First-principles data

formula; space group; system; theory; result; lab value
CaAl2Si2; P-3m1; +3% biaxial strain in the (0001) plane; r²SCAN; "density of electronic states g(E) within roughly 0.2 eV on either side of the Fermi level 0.123 states/eV per atom; ΔE vs. the undeformed cell 19.07 meV/atom; average in-plane normal stress (+ tensile, − compressive) 4.587 GPa"; -
aluminum orthotantalate; I4̄m2; -; vdW-DF2; mean atomic volume 12 Å^3/atom; AlTaO4 (C2/m): volume = 11.73 Å³/atom (diffraction)
V₂WTi₂C₅; R3̄m; -; MACE-MPA-0 (machine-learned potential); E_f -0.6 eV per atom; -
BaMnInF₇; C2/c; -; PBE+U; E_f -3.3 eV per atom; -